Computed values

Within N12, AgIn3P2Te2 [P-4m2] is found to have a volume of 28.9 Å³/atom.

GaAl3S4Te2 [Cm, No. 8] was studied in PET-OMAD-S (machine-learned potential), where its volume equals 25.1 Å³/atom.

Within PET-MAD-S 1.6 (machine-learned potential), CuAg6 [C2/m, No. 12] is found to have a volume of 16.6 Å³/atom.

In the lab, C34H20F4O2 (P-1) at ambient pressure shows a volume of 10.09 Å³/atom (93 K, diffraction). C34H20F4O2 [P-1, No. 2] (under 1.5 GPa) was studied in r²SCAN+D3(BJ), where its volume equals 8.9 Å³/atom.

Within r2SCAN meta-GGA, Ag6SnSO8 [I41/amd] (+1% biaxial strain in the (110) plane) is found to have a volume of 14.7 Å³/atom.

half-Heusler TiPtGe [F-43m] (+0.75% uniaxial strain along [110]) was studied in rSCAN, where its volume equals 17.5 Å³/atom.

SnBa2GeO6 [P4/mmm, No. 123] was studied in MACE-MPA-0 (machine-learned potential), where its volume equals 13.6 Å³/atom.

GaCdSc [P-6m2, No. 187] was studied in r2SCAN meta-GGA, where its volume equals 19.6 Å³/atom.

Within PET-OMat-S+D3(BJ) (machine-learned potential), C4H12F4O2Se2Sn2 [P-1, No. 2] (under 2 GPa) is found to have a volume of 10.7 Å³/atom.

Within r2SCAN meta-GGA, MnCo2Ni [I-4m2] is found to have a volume of 11.5 Å³/atom.

Within DFT (PBEsol), CuCoAgIr [P3m1, No. 156] is found to have a volume of 13.4 Å³/atom.

Experimentally, unstrained Sn2Ir (Fm-3m) has a volume of 21.22 Å³/atom (diffraction). Sn2Ir [Fm-3m, No. 225] (-0.75% (110) biaxial strain) was studied in PET-MAD-S 1.6 (machine-learned potential), where its volume equals 21.4 Å³/atom.

Experimentally, As (R-3m) has a volume of 21.53 Å³/atom (diffraction). Within DFT-LDA, As [Pm-3m, No. 221] is found to have a volume of 19.3 Å³/atom.

Mn2YO6 [P-31m, No. 162] was studied in PET-OMat-S (machine-learned potential), where its volume equals 11.7 Å³/atom.

Within LDA+SOC, Sb4Te3 [R-3m, No. 166] is found to have a volume of 30.3 Å³/atom.

As measured, HfGeO4 (I41/a) has a volume of 10.34 Å³/atom (diffraction). HfGeO4 [I41/a, No. 88] was studied in r2SCAN meta-GGA, where its volume equals 10.3 Å³/atom.

Within r²SCAN+SOC, Hf2V3Rh [R-3m] (+1% biaxial strain in the (0001) plane) is found to have a volume of 16.2 Å³/atom.

Experimentally, C12H12N2Te2 (P-1) at ambient pressure has a volume of 11.63 Å³/atom (93 K, diffraction). C12H12N2Te2 [P-1, No. 2] (under 3 GPa) was studied in rVV10 (remark: doubtful: the cell isn't fully relaxed), where its volume equals 9.8 Å³/atom.

Experiment gives unstrained Cr2CuSe4 (Fd-3m) a volume of 19.72 Å³/atom (293 K, diffraction). Cr2CuSe4 [Fd-3m, No. 227] (under uniaxial strain of -2.25% in the [111] direction) was studied in DFT (PBEsol), where its volume equals 18.9 Å³/atom.

Within DFT (PBEsol), NiZn2Cu3Na3O6 [P31m, No. 157] is found to have a volume of 11.7 Å³/atom.

In experiments on TiIr3 (Pm-3m) at ambient pressure, the volume is 14.21 Å³/atom (diffraction). Within WC, L12 TiIr3 [Pm-3m] (at 4 GPa) is found to have a volume of 14.0 Å³/atom.

Within DFT (PBEsol), Al2MnV [P4/mmm, No. 123] (-1.5% (001) biaxial strain) is found to have a volume of 13.3 Å³/atom.

Within HSE06+D3(BJ), alpha-N [Pa-3, No. 205] is found to have a volume of 22.9 Å³/atom.

Within r²SCAN+D3(BJ), Sn2NbS6 [C2/m, No. 12] (under uniaxial strain of +3% in the [001] direction) is found to have a volume of 22.6 Å³/atom.

Pt4ZrHfTi2La2 [C222, No. 21] was studied in r2SCAN meta-GGA, where its volume equals 22.1 Å³/atom.

Within DFT (PBEsol), Rh7Ti [Fm-3m, No. 225] (+2% (110) biaxial strain) is found to have a volume of 14.0 Å³/atom.

NiFeF6 [R-3, No. 148] (under 2 GPa) was studied in SevenNet-0 (machine-learned potential), where its volume equals 12.2 Å³/atom.

CdBaSb2 [P4/nmm, No. 129] was studied in DFT (PBEsol), where its volume equals 30.7 Å³/atom.

Experiment gives GeS2 (I-42d) a volume of 22.88 Å³/atom (diffraction). GeS2 [Fd-3m, No. 227] was studied in MS-PBEl, where its volume equals 20.1 Å³/atom.

Experiment gives unstrained TiS2 (C2/m) a volume of 39.12 Å³/atom (diffraction). Within r²SCAN-L, c-TiS2 (under uniaxial strain of -1.6% in the [001] direction) is found to have a volume of 19.4 Å³/atom.

Zn3Hg2S5 [R3m, No. 160] (under uniaxial strain of -2% in the [1-100] direction) was studied in HSE06 hybrid DFT, where its volume equals 22.1 Å³/atom.

Within PET-OMAD-S (machine-learned potential), Ta2LaSi2 [I4/mmm, No. 139] is found to have a volume of 19.4 Å³/atom.